{"compound": "cubic InAl3As4", "space_group": "P-43m, cubic", "method": "PBEsol", "shear modulus (Hill average) [GPa]": 35.47, "Young's modulus (Hill average) [GPa]": 90.64, "elastic constant C11 [GPa]": 99.75, "elastic constant C12 [GPa]": 51.99, "elastic constant C44 [GPa]": 46.25}
{"compound": "rhombohedral In2PAs", "space_group": "R-3m, rhombohedral", "method": "GFN1-xTB (tight binding)", "shear modulus (Hill average) [GPa]": 40.80, "Young's modulus (Hill average) [GPa]": 107.2, "elastic constant C11 [GPa]": 155.4, "elastic constant C12 [GPa]": 48.52, "elastic constant C13 [GPa]": 85.34, "elastic constant C33 [GPa]": 112.5}
{"compound": "tetragonal PbFI", "space_group": "P4/nmm, tetragonal", "method": "PET-OMAD-S (machine-learned potential)", "shear modulus (Hill average) [GPa]": 8.02, "Young's modulus (Hill average) [GPa]": 20.11, "elastic constant C11 [GPa]": 49.15, "elastic constant C12 [GPa]": 13.87, "elastic constant C13 [GPa]": 5.36, "elastic constant C33 [GPa]": 10.66}
{"compound": "trigonal WMoCAl", "space_group": "P3m1, trigonal", "method": "MACE-MPA-0 (machine-learned potential)", "shear modulus (Hill average) [GPa]": 96.07, "Young's modulus (Hill average) [GPa]": 250.6, "elastic constant C11 [GPa]": 355.6, "elastic constant C12 [GPa]": 165.8, "elastic constant C13 [GPa]": 136.8, "elastic constant C33 [GPa]": 336.4}
{"compound": "kotulskite (PdTe)", "space_group": "P63/mmc", "method": "PET-OMAD-S (machine-learned potential)", "shear modulus (Hill average) [GPa]": 24.05, "Young's modulus (Hill average) [GPa]": 67.21, "elastic constant C11 [GPa]": 140.0, "elastic constant C12 [GPa]": 102.8, "elastic constant C13 [GPa]": 83.68, "elastic constant C33 [GPa]": 160.5}
{"compound": "trigonal SrGaSnH", "space_group": "P3m1, trigonal", "system": "under biaxial strain of -0.8% in the (0001) plane", "method": "PBEsol", "shear modulus (Hill average) [GPa]": 34.67, "Young's modulus (Hill average) [GPa]": 83.44, "elastic constant C11 [GPa]": 123.8, "elastic constant C12 [GPa]": 33.14, "elastic constant C13 [GPa]": 21.76}
{"compound": "rock-salt NaBr", "space_group": "Fm-3m", "method": "PBE", "shear modulus (Hill average) [GPa]": 11.30, "Young's modulus (Hill average) [GPa]": 28.41, "elastic constant C11 [GPa]": 38.56, "elastic constant C12 [GPa]": 9.92, "elastic constant C44 [GPa]": 9.64, "experiment": "shear modulus 11.6 GPa, Young's modulus 28 GPa (cubic, 293 K, polycrystal average from single-crystal data), C11 48 GPa (4.2 K), C12 9.7 GPa (rock-salt, single crystal, 293 K), C44 10 GPa"}
{"compound": "Al4AsBi3", "space_group": "P-4m2", "method": "PBEsol", "shear modulus (Hill average) [GPa]": 24.41, "Young's modulus (Hill average) [GPa]": 62.64, "elastic constant C11 [GPa]": 84.49, "elastic constant C12 [GPa]": 24.07, "elastic constant C13 [GPa]": 36.48, "elastic constant C33 [GPa]": 69.83}
{"compound": "fergusonite LaNbO4", "system": "under an applied pressure of 12 GPa", "method": "PBEsol", "shear modulus (Hill average) [GPa]": 69.95, "Young's modulus (Hill average) [GPa]": 186.6, "Poisson's ratio (Hill average)": 0.334, "longitudinal speed of sound in a polycrystal [km/s]": 6.554, "transverse speed of sound in a polycrystal [km/s]": 3.274}
{"compound": "tetragonal Al2SbP", "space_group": "P-4m2, tetragonal", "method": "PBEsol", "shear modulus (Hill average) [GPa]": 36.05, "Young's modulus (Hill average) [GPa]": 91.81, "highest zone-centre vibration of the computed cell [cm⁻¹]": 384.6, "energy of mixing from AlSb and AlP in the F-43m structure [meV/atom]": 68.67, "Poisson's ratio (Hill average)": 0.273, "longitudinal speed of sound in a polycrystal [km/s]": 5.738}
{"compound": "rock-salt NaF", "system": "under an applied pressure of 1.5 GPa", "method": "PBEsol", "shear modulus (Hill average) [GPa]": 34.22, "Young's modulus (Hill average) [GPa]": 85.43, "elastic constant C11 [GPa]": 121.3, "elastic constant C12 [GPa]": 24.17, "elastic constant C44 [GPa]": 26.98, "experiment": "NaF (Fm-3m) at ambient pressure: shear modulus 31.4 GPa, Young's modulus 76 GPa, C11 97 GPa; NaF (NaCl type, Fm-3m) at ambient pressure: C12 23.8 GPa (single crystal, 300 K); NaF (cubic, Fm-3m) at ambient pressure: C44 28.1 GPa (single crystal, 298 K)"}
{"compound": "tetragonal Ga4As3Sb", "space_group": "I-42m, tetragonal", "method": "PBEsol", "shear modulus (Hill average) [GPa]": 39.42, "Young's modulus (Hill average) [GPa]": 98.17, "elastic constant C11 [GPa]": 101.3, "elastic constant C12 [GPa]": 45.73, "elastic constant C13 [GPa]": 45.73}